r2SCAN meta-GGA gives Fe₃AlC (iron aluminum carbide) (R-3m) a volume of 11.1 Å³/atom.
r2SCAN meta-GGA predicts that Li3TbHg4 (Im-3m) has a volume of 21.3 Å³/atom.
r2SCAN+rVV10 predicts that BaSeF (P2₁/c) has a volume of 26.4 Å³/atom.
r2SCAN+U gives FeZrCl₆ (iron zirconium chloride) (P312) a volume of 27.1 Å³/atom. As measured, FeZrCl6 (P-31c) has a volume of 25.20 Å³/atom (diffraction).
r2SCAN meta-GGA gives the Ba-Sr-Zn-Sn compound BaSr₂Zn₃Sn₃ (P-6m2) a volume of 29.6 Å³/atom.
DFT (PBE) gives ilmenite-type LiAsO₃ (R-3) a volume of 10.0 Å³/atom. When it is measured, the volume is 9.48 Å³/atom (diffraction).
r2SCAN meta-GGA gives Zr5RuSn2 (I4/mcm) a volume of 21.9 Å³/atom.
DFT (PBE) gives Sc₂CrRh₅B₂ (scandium chromium rhodium boride) (P4/mbm) a volume of 13.4 Å³/atom. As measured, it has a volume of 13.33 Å³/atom (diffraction).
r2SCAN meta-GGA gives the Lu-Co compound Lu₂Co₁₇ (R-3m) a volume of 12.3 Å³/atom.
r2SCAN meta-GGA predicts that BaMn₂O₆As (I4mm) has a volume of 12.0 Å³/atom.
r2SCAN meta-GGA predicts that BiSeBr (Pnma) has a volume of 32.1 Å³/atom.
HSE06 hybrid DFT predicts that ZnLi₂B₂O₅ (P2₁/c) has a volume of 8.0 Å³/atom.
DFT (PBE) predicts that ScB₁₂ (scandium boride) (Fm-3m) has a volume of 7.8 Å³/atom. Experimentally, it has a volume of 7.80 Å³/atom (diffraction).
r2SCAN+rVV10 predicts that Sr₃PBr₃ (Pm-3m) has a volume of 33.5 Å³/atom.
r2SCAN meta-GGA predicts that BaPtP (barium platinum phosphide) (P-6m2) has a volume of 24.2 Å³/atom.
HSE06+D3 predicts that Sr₂Cd₃I₁₀ (strontium cadmium iodide) (P-3m1) has a volume of 37.4 Å³/atom.
r2SCAN meta-GGA gives NaCa2IO6 (P21/c) a volume of 12.7 Å³/atom.
DFT (PBE) gives SrPt₂Si (strontium platinum silicide) (Cmcm) a volume of 20.9 Å³/atom.
r2SCAN+U gives CrNbF₆ (chromium niobium fluoride) (P-1) a volume of 14.4 Å³/atom. Measurements on CrNbF6 (I4/mmm) find a volume of 16.22 Å³/atom (293 K, diffraction).
r2SCAN meta-GGA predicts that CsEu₂Nb₃O₁₀ (cesium europium niobium oxide) (P4/mmm) has a volume of 14.9 Å³/atom.
r2SCAN meta-GGA predicts that the Ta-Mn-Al compound TaMn₃Al₂ (I4/mmm) has a volume of 14.5 Å³/atom.
DFT (PBE) predicts that the Rh-Pd-In compound Rh₂Pd₃In₆ (P4/mmm) has a volume of 18.9 Å³/atom.
r2SCAN meta-GGA gives AlCs₃H₄I₂ (P4/nbm) a volume of 31.4 Å³/atom.
r2SCAN meta-GGA gives the Co-Ni-Ga compound Co₂NiGa₂ (I4/mmm) a volume of 11.8 Å³/atom.
r2SCAN meta-GGA predicts that elpasolite-type InAgCs₂F₆ has a volume of 18.6 Å³/atom.
r2SCANh predicts that Li3CuO3 (P42/mnm) has a volume of 9.5 Å³/atom.
DFT (PBE) gives Rb₂SiAs₂ (Ibam) a volume of 33.5 Å³/atom.
r2SCAN meta-GGA gives the Pd-Cu-Sn compound PdCuSn (P-62m) a volume of 17.0 Å³/atom.
r2SCAN meta-GGA gives the Tm-Ir-Al compound Tm₂Ir₃Al (R-3m) a volume of 17.3 Å³/atom.
r2SCAN meta-GGA gives Na₃V₂O₅ (sodium vanadium oxide) (P-1) a volume of 10.7 Å³/atom.
r2SCAN meta-GGA gives NaLi2Tl3F12 (P3) a volume of 11.2 Å³/atom.
r2SCAN meta-GGA gives RbPaSe₃ (rubidium protactinium selenide) (Pm-3m) a volume of 33.2 Å³/atom.